Calculated properties

With r²SCAN, we obtain for a neutral platinum-on-silver antisite defect (site 1 of 2) in Ag4Pt3 [#146] (28-atom host supercell, Ag-rich regime) a ΔE_f of 0.00 eV. With DFT-LDA, we obtain for a zinc atom occupying an aluminum lattice site (site 3 of 4) in Al2GaN2As [#156] (1 in every 16 substituted) an electronic DOS in a window of about ±0.4 eV centered on the Fermi energy of 0.089 states/eV per atom. With MS0, we obtain for a neutral silicon-on-palladium antisite defect (site 1 of 3) in Pd4MgSr2Si3 [#115] (40-atom supercell) an electronic DOS in a window of about ±0.4 eV centered on the Fermi energy of 0.450 states/eV per atom. Calculations on a neutral indium-on-arsenic antisite defect (site 3 of 5) in ordered In0.875Al0.125As0.625Sb0.375 [#6] (32-atom simulation cell, with respect to the elemental phases) with GGA-PBEsol yield a ΔE_f of 1.74 eV. Calculations on CdPdLa [#157] with r2SCAN+SOC yield an electronic DOS in a window of about ±0.4 eV centered on the Fermi energy of 0.682 states/eV per atom. Calculations on a (11-20) slab of CsIF6 [#148] (8.1 Å thin film) with r2SCAN+SOC yield a conduction band minimum below the vacuum level of 3.27 eV. With DFT-LDA, we obtain for Ti5NbAl6 [Immm] an electronic DOS in a window of about ±0.4 eV centered on the Fermi energy of 0.811 states/eV per atom. With vdW-DF2, we obtain for a (010) slab of SnAuScS2Se [#63] (14.0 Å thin film) (remark: doubtful: it includes the strain energy of another functional's geometry) a surface energy γ of 0.25 J/m². With HSEsol, we obtain for ZrBaO3 [#167] a calculated E_g of 4.66 eV. When ZrBaO3 (Pm-3m) is measured, the band gap is 4.97 eV (powder, 295 K, diffuse reflectance). Calculations on As substituting for Ge in ZrGe [Pnma] (1 in 16) with PET-OMat-S (machine-learned potential) yield a substitution energy of -0.05 eV. Calculations on a neutral H interstitial in HfSn3O8 [Immm] (24-atom cell, from the pure elements) with r²SCAN yield a ΔE_f of 1.61 eV. Calculations on the (100) surface of CsRbPdSe2 [Imm2] (3.8 Å film) with r²SCAN yield an ionization potential of 3.49 eV. Calculations on the (010) surface of SrLaO4 [Cm] (6.1 Å film) with GGA-PBEsol yield an electronic DOS in a window of about ±0.2 eV centered on the Fermi energy of 1.155 states/eV per atom. Calculations on Sn2InCu6Pd6 [#12] with SOGGA (remark: doubtful: it includes the strain energy of another functional's geometry) yield a mixing enthalpy with respect to C2/m Pd2Cu2Sn and C2/m Pd2Cu2In of 1.528 meV/atom. With GGA-PBEsol, we obtain for a (010) slab of AlGa2Sr2 [#12] (4.6 Å thin film) a ⟨d_NN⟩ of 2.770 Å, a distance between the top and bottom atomic planes of the slab of 3.643 Å and a shortest interatomic distance d_min of 2.358 Å. Calculations on a (100) slab of Ni4Rh [#87] (8.4 Å thin film) with PBEsol+DMFT yield a largest long-lived d-shell local moment in the paramagnetic state of 0.686 Bohr magnetons, a largest instantaneous d-shell magnetic moment of 1.245 Bohr magnetons and a mass enhancement m*/m of 2.199. Calculations on ordered In0.5Al0.5P0.5Sb0.5 [#156] with r2SCAN+D3(BJ)+SOC yield a calculated E_g of 0.00 eV. Calculations on a neutral missing silver atom in AgGeTaO5 [#15] (32-atom simulation cell, with respect to the elemental phases) with r²SCAN yield a ΔE_f of 0.96 eV. With GGA-PBEsol, we obtain for In4Ag15Sb [#123] an electronic DOS in a window of about ±0.4 eV centered on the Fermi energy of 0.294 states/eV per atom. Calculations on NiC4N2H8O4 [#12] with PBEsol+DMFT yield a largest long-lived d-shell local moment in the paramagnetic state of 1.855 Bohr magnetons and a largest instantaneous d-shell magnetic moment of 1.895 Bohr magnetons. Calculations on a chromium atom occupying a vanadium lattice site in VMg3O4 [#221] (1 in every 4 substituted) with GGA-PBEsol yield a total magnetic moment per cell of 0.995 Bohr magnetons and a maximum spin magnetic moment on a single atom of 3.401 Bohr magnetons. Calculations on Fr2TaCl6 [Fm-3m] with GGA-PBEsol yield a lowest zone-centre optic mode frequency (negative when imaginary) of 37.96 cm-1. Calculations on Al3W [#12] with v2-sregTM yield an electronic DOS in a window of about ±0.4 eV centered on the Fermi energy of 0.174 states/eV per atom. Calculations on a neutral missing sulfur atom (site 1 of 5) in ordered Cd0.5Zn0.5S0.625Te0.375 [#156] (48-atom simulation cell, with respect to the elemental phases) with r2SCAN+SOC (remark: doubtful: it includes the strain energy of another functional's geometry) yield a ΔE_f of 3.27 eV. Calculations on a neutral missing gold atom in Zn2Au2Mg3 [#65] (28-atom supercell) with MS1 yield an electronic DOS in a window of about ±0.4 eV centered on the Fermi energy of 0.280 states/eV per atom. With GGA-PBEsol, we obtain for a neutral zinc-on-cobalt antisite defect in SnZnCoO4 [#74] (28-atom supercell) an electronic DOS in a window of about ±0.4 eV centered on the Fermi energy of 0.341 states/eV per atom, a spin polarisation in the vicinity of the Fermi level of -83.48 %, a total magnetic moment per cell of 9.064 Bohr magnetons and a maximum spin magnetic moment on a single atom of 2.534 Bohr magnetons. Calculations on a (100) slab of Al3Nb2 [#12] (10.4 Å thin film) with v2-sregTM yield an electronic DOS in a window of about ±0.2 eV centered on the Fermi energy of 0.512 states/eV per atom. With HSE, we obtain for an arsenic atom occupying a selenium lattice site in NaHSe [#40] (1 in every 16 substituted) (remark: doubtful: the result may have an error that comes from the set-up or the analysis) a maximum spin magnetic moment on a single atom of 0.095 Bohr magnetons. Calculations on ZnV7 [#166] with optB86b-vdW yield an electronic DOS in a window of about ±0.4 eV centered on the Fermi energy of 1.222 states/eV per atom. Calculations on the (110) surface of YTaO4 [I41md] (4.9 Å film) with GGA-PBEsol yield a surface energy γ of 0.73 J/m². With vdW-DF2, we obtain for a neutral palladium-on-silver antisite defect in ZnAgPd2 [#225] (32-atom simulation cell, with respect to the elemental phases) a ΔE_f of -0.15 eV. Calculations on the (100) surface of Zr3W3N4 [C2] (15.7 Å film) with HSE12s yield an electronic DOS in a window of about ±0.2 eV centered on the Fermi energy of 0.372 states/eV per atom.